According to PET-OMAD-S (machine-learned potential), ordered Cd0.5Zn0.5Te (11-20) (P3m1) (6.8 Å film) has a γ_surf of 0.24 J/m2.
Experimentally, SrZrO3 (Pnma) has a volume of 13.79 Å³/atom (diffraction). At the PBE level, cubic SrZrO3 (Pm-3m) shows an average volume per atom of 14.5 A^3/atom.
According to r²SCAN, CrSi2-type Ge2Ta has a mean density of states in a window of roughly ±0.2 eV centred on E_F of 0.344 states/eV per atom.
According to rev-vdW-DF2, BiSb3Sn2Te8 (Pm) has a cell length a of 7.600 Å, a lattice parameter b of 4.387 Å, a c-axis lattice parameter of 14.11 Å, a mass density of 6.576 g/cc, an avg. NN distance r_NN of 3.079 Å and a conventional-cell β of 100.3 degrees.
At the PBEsol level, a neutral Co vacancy (next to 8 Al, 1 Co and 1 Rh) in RhPtCo3Al10 (Pm) (30-atom cell) shows an average outward relaxation of the first-neighbor shell around the defect of -0.004 Å and a largest displacement magnitude among host-lattice atoms of 0.081 Å.
When AlLaO3 (perovskite, R-3c) is measured, the band gap is 5.6 eV. At the HSE06@PBE level, AlLaO3 (I4/mcm) shows a computed band-gap energy of 5.24 eV.
At the PBE level, N2RuW (11-20) (P3m1) (7.1 Å film) shows a work function Φ of 4.55 eV.
In experiments on TiS (NiAs type, P63/mmc), the formation enthalpy is -271.96 kJ/mol (298 K). According to LDA, TiS (P-6m2) has an E_form of -1.77 eV/atom.
At the HSEsol level, a free-standing 2D crystal of InSb3Te6 (remark: doubtful) shows an IP of 5.15 eV.
When CaTe (Fm-3m) is measured, the electron affinity is 3.53 eV (temperature dependence of conductivity and thermionic emission). At the WC level, NaCl-type CaTe (001) (18.9 Å film) shows a CBM depth below vacuum of 2.78 eV.
According to RPBE, a (111) film of Mg3Cd (about 13 Å thick, with Sn for the outermost Cd) (remark: doubtful) has a mean density of states in a window of roughly ±0.2 eV centred on E_F of 0.374 states/eV per atom.
According to rev-vdW-DF2, ordered W0.5Mo0.5S0.25Te1.75 (Pm) has a cell length a of 6.035 Å, a lattice parameter b of 3.489 Å and a c-axis lattice parameter of 14.01 Å.
At the optB88-vdW level, NbPS (001) (Immm) (6.0 Å film) shows a mean density of states in a window of roughly ±0.2 eV centred on E_F of 0.483 states/eV per atom.
At the PBEsol level, ordered Sn0.125Si0.375Ge0.5 (P-43m) shows an average volume per atom of 23.6 A^3/atom.
At the HSE06@PBE level, CaS3Zr (010) (Pnma) (5.5 Å film) shows an IP of 6.71 eV.
At the HSE06 level, a Cd substitutional on Al (Cd_Al) in AlInO3 (R32) (25% Cd) shows a computed widest band gap in the vicinity of the Fermi level of 2.980 eV, a computed gap between the highest occupied and lowest unoccupied levels of 0.000 eV, a net μ_spin per cell of 1 μ_B and a maximum local spin moment of 0.148 μ_B.
At the r²SCAN level, a free-standing 2D crystal of ordered Sn0.5Ge0.5Te0.25Se0.75 (remark: doubtful) shows an IP of 4.09 eV.
In the lab, Sb2Se3 (Pnma) shows a band gap of 1.15 eV. At the HSE06@PBE level, Sb2Se3 (Pnma) shows a computed band-gap energy of 1.22 eV.
According to PBE, Bi2O2Se (101) (I4/mmm) (7.4 Å film) has a CBM depth below vacuum of 3.13 eV.
According to PBEsol, Rh (311) (Fm-3m) (9.1 Å film) has an avg. NN distance r_NN of 2.597 Å, a slab thickness between the outermost nuclei of 7.672 Å and a separation of the closest pair of atoms of 2.586 Å.
According to optB88-vdW, the (100) surface of Ni2GeSi (Pmn21) (5.1 Å film) has a mean density of states in a window of roughly ±0.2 eV centred on E_F of 0.520 states/eV per atom.
At the PBE+D3(BJ) level, a neutral N vacancy in a sheet of AlN (32-atom cell) shows a work function Φ of 2.37 eV.
At the rev-vdW-DF2 level, the neutral Ti vacancy (V_Ti) in Al3Ti (Cmmm) (36-atom cell, Ti-rich) (remark: doubtful: it includes the strain energy of another functional's geometry) shows an energy of formation of 1.58 eV.
According to r²SCAN, C6SiSn5 (P31m) has an average electron effective mass of 0.17 m_0.
Measurements on Cr2MgO4 (Fd-3m) find a band gap of 2.98 eV (nanostructure). According to PBE, spinel Cr2MgO4 (remark: not the ground state) has a computed widest band gap in the vicinity of the Fermi level of 1.065 eV and a computed gap between the highest occupied and lowest unoccupied levels of 1.065 eV.
At the PBEsol level, ordered In0.5Al0.5N (010) (Cm) (6.6 Å film) shows an IP of 5.47 eV.
At the PBEsol level, Mg2O8Sn3 (100) (C2/m) (14.8 Å film) shows an IP of 6.42 eV.
At the PBE level, GaAlSe3 (R3c) shows an average volume per atom of 21.7 A^3/atom.
According to r²SCAN, AlIn2N3 (Cm) has a cell length a of 17.69 Å, a lattice parameter b of 3.379 Å, a c-axis lattice parameter of 5.513 Å and a conventional-cell β of 90.17 degrees.
According to PBE, BiPd (10-10) (P63/mmc) (11.1 Å film) has a work function Φ of 4.09 eV.
According to LDA, CoRh (Pmmn) has a cell length a of 2.590 Å, a lattice parameter b of 4.142 Å, a c-axis lattice parameter of 4.405 Å, a mass density of 11.37 g/cc, an avg. NN distance r_NN of 2.513 Å and a separation of the closest pair of atoms of 2.513 Å.
Measurements on GeMgN2 (Pna21) find a band gap of 4.28 eV (film, optical transmittance). According to LDA, orthorhombic GeMgN2 (100) (5.5 Å film) has a computed band-gap energy of 1.55 eV.